| compound | symmetry | case | expt. | theory | remark | result |
|---|---|---|---|---|---|---|
| Ga<sub>2</sub>GeTe | Aem2, No. 39 | - | - | DFT (PBEsol) | - | total energy with respect to the I-42d-ordered phase 17.94 meV/atom |
| LaBi (lanthanum bismuthide) | P4/mmm, No. 123 | - | - | HSE06 hybrid DFT | - | average volume per atom 32.1 Å3/atom |
| InCuPbS<sub>3</sub> (indium copper lead sulfide) | Cmcm, No. 63 | - | - | HSE06 hybrid DFT | - | theoretical lowest direct band-gap energy E<sub>dir</sub> 1.603 eV |
| wurtzite indium antimonide | - | -2.4% strain applied along the [0001] axis | unstrained InSb (F-43m): volume = 34.12 Å³/atom (diffraction) | SCAN | - | average volume per atom 34.2 Å3/atom |
| SrCaSc4O8 | Amm2 | on the lattice of SrCaY4O8 | - | DFT (PBEsol) | - | effective mass of electrons 0.99 m_0 |
| In2SnSe3 | P21/m | - | - | r2SCAN+rVV10 | - | mean distance d<sub>avg</sub> of the 6 nearest atoms from the Sn site 3.014 Å |
| Fe<sub>9</sub>CoPt<sub>2</sub> intermetallic | C2/m, No. 12 | under biaxial strain of +1.5% in the (001) plane | - | DFT (PBEsol) | - | lattice parameter a 8.307 Å; unit cell dimension b 5.851 Å; cell length c 6.389 Å; volumetric mass density 10.75 g/cm3; mean nearest-neighbour (NN) spacing 2.455 Å; minimum first-shell distance around Fe 2.401 Å |
| BaMg<sub>2</sub>P<sub>2</sub>O<sub>8</sub> | P-3, No. 147 | (0001)-plane biaxial strain: -3%, cell clamped out of plane | - | TASK | doubtful | hole conductivity effective mass (directional harmonic mean) 5.107 m_0 |
| In<sub>5</sub>NP<sub>2</sub>As<sub>2</sub> | R3m, No. 160 | - | - | r2SCAN meta-GGA | - | average volume per atom 24.7 Å3/atom |
| ScTiCoZn intermetallic | P4mm, No. 99 | - | - | MACE-MPA-0 (machine-learned potential) | - | lowest q = 0 optical phonon frequency ν<sub>opt</sub> (minus sign if imaginary) 109.0 cm⁻¹ |
| Zn<sub>2</sub>Ga<sub>3</sub>AlIn<sub>2</sub> intermetallic | Immm, No. 71 | - | - | SevenNet-l3i5 (machine-learned potential) | without LO-TO splitting | ω<sub>max</sub>(Γ) 128 cm⁻¹ |
| K<sub>2</sub>HgSe<sub>2</sub> (potassium mercury selenide) | C2/m, No. 12 | - | - | HSE06 hybrid DFT | - | average volume per atom 38.9 Å3/atom |
| HfZrMo<sub>4</sub>O<sub>16</sub> (hafnium zirconium molybdenum oxide) | C2, No. 5 | (001)-plane biaxial strain: +1%, cell clamped out of plane | - | PET-OMAD-S (machine-learned potential) | - | E<sub>strain</sub> 1.972 meV/atom; average in-plane stress (σ<sub>xx</sub> + σ<sub>yy</sub>)/2 (tensile > 0) 2.376 GPa |
| Rh2B3 | P63/mmc | - | - | r2SCAN meta-GGA | - | average volume per atom 9.7 Å3/atom |
| IrCo<sub>4</sub>Ni<sub>3</sub> intermetallic | C2/m, No. 12 | - | - | r2SCAN meta-GGA | - | lattice parameter a 16.51 Å; unit cell dimension b 2.544 Å; cell length c 4.304 Å; volumetric mass density 11.12 g/cm3; mean nearest-neighbour (NN) spacing 2.478 Å; angle between the a and c axes of the conventional cell 94.03 deg |
| NaBa<sub>2</sub>O<sub>6</sub>Cl | Fm-3m, No. 225 | - | - | PBE0@PBE | - | theoretical energy gap 3.66 eV |